DFT results

Cr2N in P42/mnm by PET-OMat-S (machine-learned potential) → total-energy difference E − E_P-31m 92.18 meV per atom
orthorhombic ZrCaO3, +0.8% (010) biaxial strain by DFT-PBEsol → average volume per atom 13 Å³/atom; vs lab value: unstrained ZrCaO3 (Pnma): volume = 12.87 Å³/atom (diffraction)